According to r²SCAN+rVV10, InTe (R-3m) has a theoretical direct band gap of 0.655 eV. In the lab, InTe (I4/mcm) shows a band gap of 0.22 eV (polycrystal, optical absorption).